First-principles data

crystal; symmetry; system; theory; volume [Å³ per atom]; expt.
Sn9Si; No. 82; -; MACE-MPA-0 (machine-learned potential); 34; -
Y4N2O3; No. 12; -; GGA-PBEsol; 15; -
SnPbSeTe; P63mc; -; BEEF-vdW; 43; -
In2C3N6; No. 12; -; GGA-PBEsol; 12; -
Al2WNb3; No. 123; -; HSE; 17; -
anatase titanium dioxide; -; -; CHGNet 0.3.0 (machine-learned potential); 12; volume = 11.17 Å³/atom (diffraction)
hexagonal gadolinium oxide; -; -3.6% biaxial strain in the (10-10) plane; HSE; 14; unstrained Gd2O3 (Ia-3): volume = 15.70 Å³/atom (diffraction)
BaS3; P-421m; -; r²SCAN; 25; BaS3 (P21212): volume = 24.16 Å³/atom (diffraction)